First-principles data

Crystal & Symmetry & System & Method & Remark & Result & measured \\
\hline
Na$_7$Sr$_8$Mg$_9$ & P$\bar{3}$m1, no. 164 & - & DFT (r2SCAN) & - & G-modulus 10 GPa; Young's modulus of elasticity 26 GPa & - \\
TiWAs$_2$ & P$\bar{6}$m2, no. 187 & gap: HSE06 & PBEsol, with independent particles & - & absorber thickness for OD = 3 at λ = 193 nm 37 nm; film n at 193 nm 1.95; film k at 193 nm 2.83 & - \\
AcScO$_3$ & R$\bar{3}$c, no. 167 & gap: G0W0 & the Bethe-Salpeter equation (on r2SCAN's bands) & - & E$_b$^BSE (lowest singlet exciton) 0.446 eV; energy offset ΔE of the lowest optically bright exciton from the lowest singlet state 0.000 meV; energy spacing from the lowest singlet exciton (S$_1$) to the first nondark one 0.000 meV; total oscillator strength density of the lowest-lying bright exciton 0.64 per nm³; lowest bright exciton oscillator strength for optimally polarised light 1.9 per nm³; E(S$_1$) − E(T$_1$) 45.6 meV & - \\
Cu$_2$O$_3$ & I$\bar{4}$m2, no. 119 & - & DFT (r2SCAN) & - & calculated bandgap 0.0 eV & - \\
NbMoO4 & P-421m & - & r2SCAN+U & - & calculated bandgap 1.4 eV & - \\
ScH3 & Fm-3m & - & DFT (r2SCAN) & - & G-modulus 44 GPa; Young's modulus of elasticity 118 GPa & - \\
NaGaGeSi2As2 & R3m & temperature: 300 & r2SCAN+rVV10 & - & κ$_L$ along c at 300 K (r2SCAN-BTE) 1.81 W/m-K & - \\
CuTaWSe$_4$ & Pmn2$_1$, no. 31 & temperature: 600, bands: hse06, carriers: holes, doping: 19 & phonons at Γ and the response to a field (r2SCAN) & - & AMSET input static dielectric constant ε$_0$ 13.8; effective polar-mode energy E$_{po}$ 17 meV & - \\
(102) La$_3$Al$_2$O$_7$ surface & I4/mmm, no. 139 & - & r2SCAN+rVV10 & - & WF 2.6 eV & - \\
Cr$_{16}$O$_{25}$ & P$\bar{3}$, no. 147 & - & r2SCAN+U & - & G-modulus 74 GPa; Young's modulus of elasticity 197 GPa & - \\
(112) BeGeAs$_2$ surface & I$\bar{4}$2d, no. 122 & - & DFT (r2SCAN) & may be polar & surface formation energy 1.1 J m⁻² & - \\
(111) half-Heusler ZrCoSb surface & F$\bar{4}$3m, no. 216 & NM calculation & DFT (r2SCAN) & may be polar & surface formation energy 1.9 J m⁻² & - \\
Mn$_4$Sb$_2$S$_7$ & P$\bar{1}$, no. 2 & - & r2SCAN+rVV10 & - & density 4.46 g/cm³; energy above the convex hull of competing phases 47 meV/atom; cohesion energy 3.91 eV per atom & - \\
LiYTi$_2$O$_6$ & Pmc2$_1$, no. 26 & - & DFT (r2SCAN) & - & atomic volume 11 A^3/atom & - \\
CdTe & Pa$\bar{3}$, no. 205 & element: Te & r2SCAN+rVV10, harmonic & - & lowest optical phonon frequency ω$_{opt}$(Γ) in r2SCAN (< 0 if imaginary) 33 cm^-1; largest vibrational wavenumber at the Brillouin-zone centre (r2SCAN, LO shift omitted) 153 cm^-1; ω$_{min}$ at cell-doubling q-points (r2SCAN, negative if imaginary) 28 cm^-1; phonon ω$_{min}$ (r2SCAN, negative if imaginary, else 0) 0 cm^-1; highest phonon frequency calculated with r2SCAN 160 cm^-1; mean vibrational frequency from the r²SCAN functional 99 cm^-1 & CdTe (F-43m): highest zone-centre phonon 141 cm⁻¹ (Raman scattering) \\
BaPbHf$_2$Ge$_3$O$_{12}$ & P2$_1$2$_1$2$_1$, no. 19 & - & DFT (r2SCAN) & - & G-modulus 39 GPa; Young's modulus of elasticity 93 GPa & - \\